Calculated properties

## MnP-type RhGe, (001) slab, film thickness 13.0 Å
PW91 results
calculated band gap: 0.0 eV
observed: bulk RhGe (Pnma): band gap 0 eV (a metal, no gap)

## Li2PNO6 in R32, platinum at the lithium position, 12.5% Pt-doped
DFT (r2SCAN) results
net spin moment of the cell: 1 μB
largest spin moment on one atom: 0.817 μB

## 2H-SnS2 in P-3m1, two-dimensional (2D) nanosheet, N = 4 layers
DFT (LDA) results
electron affinity: 5.7 eV
observed: SnS2 (P-3m1): electron affinity 4.2 eV

## OsRuB4 in Pmm2
vdW-DF results
remark: doubtful: it includes the strain energy of another functional's geometry
formation energy: -0.2 eV/atom